At the r2SCAN level, Mn2CrO4 [C2/c] shows a calculated electronic band gap of 0.76 eV.

According to HSEsol, TiSiO₄ [P6̄m2, hexagonal] (+3% uniaxial strain along [1-100], other dimensions held) has a calculated electronic band gap of 5.54 eV.

At the HSE06+D3(BJ) level, CdZn₂Se₃ [P3m1, trigonal] shows a calculated electronic band gap of 1.75 eV.

At the LDA (VWN) level, WMoS₂Se₂ [P3m1, trigonal] (+1.5% biaxial strain in the (0001) plane) shows a calculated electronic band gap of 0.53 eV. As measured, WMoS2Se2 (alloy, P63/mmc) has an optical gap of 1.74 eV (nanostructure, UV-Vis absorbance).

At the LDA level, In₄Al₂N₄AsP [Cm, monoclinic] (+3% uniaxial strain along [010], other dimensions held) shows a calculated electronic band gap of 0.00 eV.

At the r2SCAN level, LaScAl₂O₆ [I4̄2m, tetragonal] (at 1.5 GPa) shows a calculated electronic band gap of 3.51 eV.

According to PBE, Cs2HfCl6 [Fm-3m] has a calculated electronic band gap of 4.23 eV. In experiments on Cs2HfCl6 (Fm-3m), the optical gap is 5.6 eV (powder, photoluminescence excitation maximum of the intrinsic 375 nm emission).

According to PBEsol, K₃TaV₂O₉ [P4/mmm, tetragonal] (remark: doubtful: the gap is so narrow that the bands may be crossed or inverted) has a calculated electronic band gap of 0.06 eV.

At the SCAN level, SrGeCO [P3m1, trigonal] (on the lattice of SrSnCO) shows a calculated electronic band gap of 0.00 eV.

According to PBEsol, ZrTiO₄ [Cmmm, orthorhombic] (+1.5% uniaxial strain along [010]) has a calculated electronic band gap of 2.11 eV. In the lab, unstrained ZrTiO4 (alloy, Pbcn) shows a band gap of 3.65 eV (diffuse reflectance at room temperature).

According to PBE, TiAl₂N₃ [Pmmn, orthorhombic] has a calculated electronic band gap of 0.00 eV.

According to r²SCAN+rVV10, an ultrathin sheet of BiSb₃Te₆ has a calculated electronic band gap of 0.93 eV.

According to PBEsol, CdHg2Te3 [Imm2] has a calculated electronic band gap of 0.00 eV.

At the RPBE level, SbGa₅As₆ [P31m, trigonal] shows a calculated electronic band gap of 0.00 eV.

According to PBE, Mg3P2 [P-3m1] (+1% biaxial strain in the (0001) plane, other dimensions held) (remark: doubtful: the cell isn't fully relaxed) has a calculated electronic band gap of 1.17 eV. As measured, unstrained Mg3P2 (Ia-3) has a band gap of 1.6 eV (approximate value).

According to optB88-vdW, KMnF₃ [P4/mmm, tetragonal] has a calculated electronic band gap of 1.41 eV.

According to LDA, wurtzite GaN [P63mc] (started as wurtzite) has a calculated electronic band gap of 1.85 eV. Measurements on it find a band gap of 3.5 eV (hexagonal, 0 K).

According to vdW-DF-cx, WMoS2Te2 [Pm] (-1.6% uniaxial strain along [010]) has a calculated electronic band gap of 0.00 eV.

According to HSE06, YAlBN3 [P-3m1] has a calculated electronic band gap of 0.00 eV.

According to PBEsol, CdHfAs₂O₈ [I4̄m2, tetragonal] (-0.8% biaxial strain in the (001) plane) has a calculated electronic band gap of 2.71 eV.

At the HSE06 level, spinel CoCr₂O₄ shows a calculated electronic band gap of 3.77 eV. Experiment gives it a band gap of 2.5 eV (single crystal, 10 K, optical conductivity onset from reflectivity).

According to LDA, TaPtS₄ [C2/m, monoclinic] (at 4 GPa) has a calculated electronic band gap of 0.00 eV.

According to r2SCAN, MgZnHf₂O₆ [R3, rhombohedral] (-0.5% biaxial strain in the (11-20) plane) has a calculated electronic band gap of 4.98 eV.

At the r2SCAN level, K3NbO8 [I-42m] shows a calculated electronic band gap of 3.30 eV.